Calculated properties

| formula | symmetry | system | experiment | method | remark | volume [A^3/atom] |
|---|---|---|---|---|---|---|
| Fe3P | I-4 | +0.5% uniaxial strain along [001] | - | PBEsol | - | 11 |
| C1 Ti2 | Fd-3m, #227 | - | - | PET-OMAD-S (machine-learned potential) | - | 13 |
| Ga1 Pt8 Sb1 Sc2 | R3m, #160 | - | - | PET-OMAD-S (machine-learned potential) | - | 17 |
| Ge2 Si3 Sn1 | P3m1, #156 | +3.6% equibiaxial strain in (0001) | - | PET-OMat-S (machine-learned potential) | - | 25 |
| wurtzite ZnO | P6<sub>3</sub>mc, #186 | under uniaxial strain of -2% in the [0001] direction | unstrained ZnO (P63mc): volume 11.90 Å³/atom (293 K, diffraction) | PET-OMAD-S (machine-learned potential) | - | 12 |
| Li1 S2 Sc1 | R-3m, #166 | - | - | PBE+D3(BJ)-ATM | - | 17 |
| ordered InCaAs<sub>0.5</sub>Sb<sub>0.5</sub> | P4mm, #99 | - | - | rVV10 | - | 30 |
| ordered GaP<sub>0.25</sub>Sb<sub>0.75</sub> | P-43m, #215 | - | - | r2SCAN | - | 26 |
| Co1 Li2 Mn1 P2 | P-4m2, #115 | - | - | r2SCAN+rVV10 | - | 13 |
| ordered Ba<sub>0.5</sub>Ca<sub>0.5</sub>TiO<sub>3</sub> | P4/mmm, #123 | - | - | PBE | - | 12 |
| C2 Pb1 Si1 | P3m1, #156 | - | - | SevenNet-l3i5 (machine-learned potential) | - | 14 |
| F1 Rb1 | Fm-3m, #225 | under uniaxial strain of +1% in the [110] direction | unstrained F1 Rb1 (Fm-3m): volume 22.43 Å³/atom (diffraction) | PET-MAD-S 1.6 (machine-learned potential) | - | 22 |
| Bi2 Te1 | P-3m1, #164 | +1.5% equibiaxial strain in (0001) | - | LDA | - | 33 |
| Hf1 S2 | Pa-3, #205 | - | - | SevenNet-l3i5+D3(BJ) (machine-learned potential) | - | 20 |
| C1 Si11 | Pmm2, #25 | - | - | GFN1-xTB (tight binding) | - | 20 |
| Be1 Hg1 Te3 Zn1 | Cm, #8 | - | - | r2SCAN | - | 28 |
| Hf1 S1 Se1 | P3m1, #156 | under uniaxial strain of +1.5% in the [0001] direction | - | PBE+D3(BJ) | - | 23 |
| BaSrTi2O6 | Cm | -2% biaxial strain in the (001) plane | - | rigid-ion Morse (force field) | doubtful | 12 |
| ordered Sn<sub>0.25</sub>Si<sub>0.75</sub>O<sub>2</sub> | C2/m, #12 | - | - | SevenNet-0 (machine-learned potential) | - | 9 |
| Al1 Co1 Ni1 | I4mm, #107 | - | - | PBE | - | 12 |
| α-Sn | Fd-3m | +3% uniaxial strain along [111] | unstrained Sn (Fd-3m): volume 34.19 Å³/atom (diffraction) | PBEsol | - | 35 |
| CdSnP2 | P3m1 | +1% uniaxial strain along [11-20] | - | PBE | - | 27 |
| CdZnS2 | P63mc | - | - | MACE-MPA-0+D3(BJ) (machine-learned potential) | - | 22 |
| Mo1 S1 Se1 | P-6m2, #187 | under uniaxial strain of -1% in the [0001] direction | - | SevenNet-l3i5+D3(BJ) (machine-learned potential) | - | 18 |